DFT results

PBE gives Ru2FeBi (Fm-3m) a maximum local spin moment of 3.150 μ_B, an unscreened plasma energy averaged over polarisation directions of 3.780 eV, a mean ρ0 × λ over crystal directions of 15.29 10⁻¹⁶ Ω m², a Poisson's ratio (Hill) of 0.344, a polycrystalline longitudinal sound velocity of 4.535 km/s and a polycrystalline shear wave velocity of 2.209 km/s. PBEsol gives Cr4MgO8 (R-3m) a maximum local spin moment of 2.640 μ_B. r2SCAN predicts that CoIrSr2O6 (P-1) has a maximum local spin moment of 2.760 μ_B. PBE predicts that Al8Mn2Ge (P2_1/c) has a maximum local spin moment of 0.000 μ_B. PBE+U gives Mn2InLi3O6 (C2/m) a maximum local spin moment of 3.850 μ_B. PBE+U predicts that PtGd3Ge2 (Pnma) has a maximum local spin moment of 6.990 μ_B. r2SCAN predicts that MnSe2O6 (P21/c) (+1.5% uniaxial strain along [001]) has a maximum local spin moment of 2.820 μ_B, a strain energy of 0.392 meV atom⁻¹ and a tension-positive uniaxial stress of 0.777 GPa. AM05 gives Mg2TiMnO6 (P4/mmm) (remark: not the ground state) a maximum local spin moment of 2.459 μ_B. PBE+U gives NiBa2SeO6 (Fm-3m) a maximum local spin moment of 1.800 μ_B. SCAN predicts that rutile manganese(II) fluoride (biaxially strained by +1.2% in the (001) plane) (remark: not the ground state) has a maximum local spin moment of 4.537 μ_B. Experiment gives unstrained MnF2 (rutile, P42/mnm) an ordered moment of 5 μB (for Mn). PBE+U predicts that CrTaO4 (I41md) (+2.4% biaxial strain in the (110) plane) has a maximum local spin moment of 2.833 μ_B. PBE+U predicts that KLaNiO3 (C2/m) has a maximum local spin moment of 1.620 μ_B. PBE predicts that CoTaB2 (Pnma) has a maximum local spin moment of 0.000 μ_B. r2SCAN predicts that CaV2P2O10 (Fdd2) has a maximum local spin moment of 1.090 μ_B. Experimentally, it has an ordered moment of 0.9 μB (powder, for V, 1.8 K, saturation magnetization per V). LDA+U predicts that Ti2VHfO8 (Cmmm) has a maximum local spin moment of 0.962 μ_B. PBE predicts that MnGe3S2Se2 (Imm2) (biaxially strained by +1.5% in the (001) plane) has a maximum local spin moment of 4.329 μ_B, a strain energy of 4.128 meV atom⁻¹ and a half-trace of the in-plane stress tensor (compression negative) of 2.168 GPa. r²SCAN+rVV10 gives V2LiO5 (Pmmn) a maximum local spin moment of 0.389 μ_B. r2SCAN gives CsKCr2F8 (P4/nmm) a maximum local spin moment of 2.850 μ_B. HSE03 gives rutile VO2 (P42/mnm) a maximum local spin moment of 1.044 μ_B. PBE+U gives K2V9O19 (C2/m) a maximum local spin moment of 1.380 μ_B. LDA predicts that Bi4Mn2AlCa (Pmm2) has a maximum local spin moment of 3.007 μ_B. r2SCAN predicts that FeInCd2O5 (P6_3/mmc) has a maximum local spin moment of 4.130 μ_B. LDA predicts that NdGeSi (Imma) (biaxially strained by -1.5% in the (001) plane) has a maximum local spin moment of 3.268 μ_B. rSCAN gives gamma-nickel orthosilicate (ferromagnetic) a maximum local spin moment of 1.657 μ_B. Experimentally, Ni2SiO4 (Pnma) has an ordered moment of 2.08 μB (for Ni, 2 K, neutron powder diffraction). PBEsol predicts that Sn4Ag4LaGd (P4mm) (+2% biaxial (110) strain at constant perpendicular cell length) has a maximum local spin moment of 6.738 μ_B, a strain energy of 9.165 meV atom⁻¹ and a half-trace of the in-plane stress tensor (compression negative) of 3.118 GPa. HSE06 gives a sheet of MnCl2 a maximum local spin moment of 4.583 μ_B. LDA predicts that a freestanding sheet of CeTe3 (cerium tritelluride) (ε_biax = +1% in plane) has a maximum local spin moment of 0.638 μ_B, a strain energy of 2.812 meV atom⁻¹ and an avg. in-plane σ2D (tension > 0) of 2.017 N/m. PBEsol gives Mn2BiSbO6 (R3) (biaxially strained by +0.75% in the (0001) plane) a maximum local spin moment of 3.648 μ_B, a strain energy of 1.052 meV atom⁻¹ and a half-trace of the in-plane stress tensor (compression negative) of 2.094 GPa. PBE predicts that AgCoW2 (Pmmm) (remark: doubtful) has a maximum local spin moment of 0.676 μ_B. rVV10 gives calcite-type iron carbonate (antiferromagnetic order between adjacent (10-10) planes) a maximum local spin moment of 3.302 μ_B. When FeCO3 (calcite type, R-3c) is measured, the ordered moment is 5 μB (for Fe, neutron diffraction). PBEsol predicts that AgCrS2 (silver chromium disulfide) (R3m) (biaxially strained by +1% in the (0001) plane) has a maximum local spin moment of 2.619 μ_B, a strain energy of 1.312 meV atom⁻¹ and a half-trace of the in-plane stress tensor (compression negative) of 1.196 GPa. In experiments on unstrained AgCrS2 (R3m), the ordered moment is 2.66 μB (for Cr, 1.5 K, neutron powder diffraction). PBE predicts that Mn2Fe3Si3 (Ibam) has a maximum local spin moment of 2.100 μ_B.